{"formula": "MnNi4Ga3", "sg": "R-3m", "case": "(01-18) surface", "xc": "PET-MAD, on structures that it relaxed and DFT didn't", "remark": "on (01−18), next to Mn and Ni", "H2 dissociation final-state energy E_FS (adjacent fragments, ML potential energies and geometries) [eV]": -1.63}
{"formula": "wurtzite CdTe", "lab value": "CdTe (P63mc): band gap 1.47 eV (film, UV-Vis absorption)", "xc": "DD-r2SCANH with spin-orbit coupling", "calculated E_g [eV]": 1.65}
{"formula": "Zr3Te2S4", "sg": "P3m1, No. 156", "xc": "HSE06+D3", "V/N [Å³/atom]": 23.6}
{"formula": "Hf7TaC8", "sg": "Fm-3m", "xc": "DFT-r2SCAN", "total magnetic moment per atom [μB/atom]": 0.00}
{"formula": "alacranite (As8S9)", "sg": "P2/c", "case": "(11-1) surface", "xc": "r2SCAN+rVV10", "γ_surf [J m-2]": 0.15}
{"formula": "Ca3(PO4)2", "sg": "R-3m", "xc": "r2SCAN+rVV10", "total magnetic moment per atom [μB/atom]": 0.00}
{"formula": "BaAlSiH", "sg": "P3m1", "xc": "DFT-r2SCAN", "volumetric mass density [g/cm^3]": 3.78, "energy above the convex hull of competing phases [meV atom⁻¹]": -75, "cohesive energy [eV per atom]": 3.70}
{"formula": "La2IrO6", "sg": "P212121", "case": "neutral O vacancy", "xc": "DFT-r2SCAN", "change in total supercell magnetisation on introducing a vacancy [Bohr magnetons]": 0.00}
{"formula": "KLiTe", "sg": "P4/nmm", "xc": "DFT-r2SCAN", "enthalpy of formation [eV per atom]": -1.27}
{"formula": "NdCoC2 (010) surface", "sg": "Cc, No. 9", "xc": "DFT-r2SCAN", "E_ad (intact NH3, r2SCAN) [eV]": -0.82}
{"formula": "Li2SnTeO6", "sg": "Pnn2, No. 34", "lab value": "band gap 4.0 eV", "xc": "DFT-HSE06", "calculated E_g [eV]": 4.21}
{"formula": "MgZr63", "sg": "Im-3m, No. 229", "xc": "DFT-PBEsol", "enthalpy of formation [eV per atom]": 0.05}
{"formula": "johachidolite (CaAlB3O7)", "xc": "DFT-r2SCAN", "ε_elec from r2SCAN": 3.00}
{"formula": "CuGeAsS", "sg": "Pmn21, No. 31", "xc": "DFT-HSE06", "calculated E_g [eV]": 0.42}
{"formula": "CuInTe2", "sg": "I-42d", "xc": "r2SCAN+rVV10", "hydrogenic donor binding energy [meV]": 3.7, "a_B* of a hydrogen-like donor [Å]": 140.5, "static permittivity ε_s in the screened Coulomb potential of a point charge": 14.0}
{"formula": "Hf2AlN MAX phase", "sg": "P63/mmc", "xc": "r2SCANh", "enthalpy of formation [eV per atom]": -1.19}
{"formula": "Hf15PtC8N8 (10-1) surface", "sg": "P1, No. 1", "xc": "DFT-PBEsol", "γ_surf [J m-2]": 2.41}
{"formula": "Ca3GaAs3", "sg": "Pnma, No. 62", "xc": "r2SCAN+rVV10", "total magnetic moment per atom [μB/atom]": 0.00}
{"formula": "In4SnSe4", "sg": "Pa-3, No. 205", "case": "Cl interstitial", "xc": "a hydrogen-like model (on r2SCAN's band mass)", "remark": "a hydrogen-like estimate", "defect donor level below the conduction band edge [eV]": 0.01, "deepest defect energy level (above the VBM or below the CBM, whichever is closer) [eV]": 0.01}
{"formula": "Ca2TiO4", "sg": "P4122, No. 91", "xc": "DFT-r2SCAN", "enthalpy of formation [eV per atom]": -3.33}
{"formula": "VSe2", "sg": "R3m", "xc": "r2SCAN+rVV10", "remark": "the magnetic order is undecided", "largest site-resolved magnetic moment [Bohr magnetons]": 1.05, "magnetisation μ_0M [T]": 0.00, "lowest energy among non-FM spin configurations, referenced to FM [meV per magnetic atom]": -1}
{"formula": "Bi3OTe3", "sg": "P63/m", "xc": "r2SCAN+rVV10", "elongation of the equilibrium crystal shape": 1, "flatness of the crystal's equilibrium form": 1.2, "fraction of the Wulff shape covered by the predominant {hkl} family [%]": 52, "weighted surface energy of the Wulff shape [J m-2]": 0.34, "E_f of a 5 nm nanoparticle [eV per atom]": -0.304, "sphericity of the equilibrium crystal shape": 0.95}
{"formula": "GeSi7", "sg": "P-43m", "xc": "QSGW with the vertex", "fundamental gap from vertex-corrected quasiparticle self-consistent GW [eV]": 1.17, "lowest direct QP bandgap (QSGW incl. vertex correction) [eV]": 1.17}
{"formula": "La3Ni4Si4", "sg": "Immm", "case": "(114) surface, no spin", "xc": "DFT-PBEsol", "γ_surf [J m-2]": 1.24}